DFT results

When AlGa3Te3Se (Cm, No. 8) (biaxially strained by +1% in the (001) plane, cell otherwise fixed) is calculated with HSE06+D3, the calculated smallest direct gap is 1.356 eV, the energy relative to the unstrained cell is 1.729 meV/atom and the mean in-plane stress, positive in tension is 1.003 GPa.
When Cd3BeS2Te2 (Pm, No. 6) is calculated with LC-ωPBE, the calculated smallest direct gap is 6.109 eV.
In the lab, unstrained GeO2 (rutile, P42/mnm) shows a band gap of 4.68 eV (10 K, optical absorption). We ran PBE0@PBE on rutile GeO2 (P42/mnm, No. 136) (+1% axial strain in the [100] direction) and found that its calculated smallest direct gap is 4.157 eV.
We ran GW (G0W0@r²SCAN) on NaRbLa2O4 (P-6m2, No. 187) and found that its calculated smallest direct gap is 5.324 eV.
When Hf3PtS8 (P-3m1) is calculated with rev-vdW-DF2, the calculated smallest direct gap is 1.326 eV.
We ran HSE06+D3(BJ) on TeS2 (R-3m, No. 166) and found that its calculated smallest direct gap is 0.893 eV.
We ran DFT (PBEsol) on Al3BN4 (P-6m2, No. 187) and found that its calculated smallest direct gap is 2.368 eV.
We ran M06 on NaAs3O4I2 (Amm2) (at 4 GPa) and found that its calculated smallest direct gap is 2.737 eV.
We ran DFT (PBEsol) on Pb2Ge5SeTe6 (R3m) and found that its calculated smallest direct gap is 0.488 eV.
When KLaHf2O6 (Amm2) (at 5 GPa) is calculated with HSE06@PBE, the calculated smallest direct gap is 5.566 eV.
We ran DFT (r2SCAN) on InSc3N4 (R3m) and found that its calculated smallest direct gap is 2.164 eV.
Measurements on Zn2SiO4 (willemite, R-3) at ambient pressure find a band gap of 5.4 eV. We ran PBEsol+D3 on Zn2SiO4 (I-42d, No. 122) (external pressure of 5 GPa) and found that its calculated smallest direct gap is 2.906 eV.
We ran hybrid DFT (HSE06) on Sn3Mg2Se2Te3 (Immm, No. 71) ((001) biaxial strain, ε = +1.5%) and found that its calculated smallest direct gap is 0.817 eV, its energy relative to the unstrained cell is 3.620 meV/atom and its mean in-plane stress, positive in tension is 1.417 GPa.
When InAl3P3Sb (Pmm2, No. 25) (+1% axial strain in the [001] direction) is calculated with HSE06@PBE, the calculated smallest direct gap is 1.563 eV.
We ran MS2 on CaZn2O3 (Immm) and found that its calculated smallest direct gap is 2.046 eV.
We ran hybrid DFT (HSE06) on Sc3GaAl3N7 (R3m) (+1% uniaxial strain along [1-100]) and found that its calculated smallest direct gap is 3.131 eV.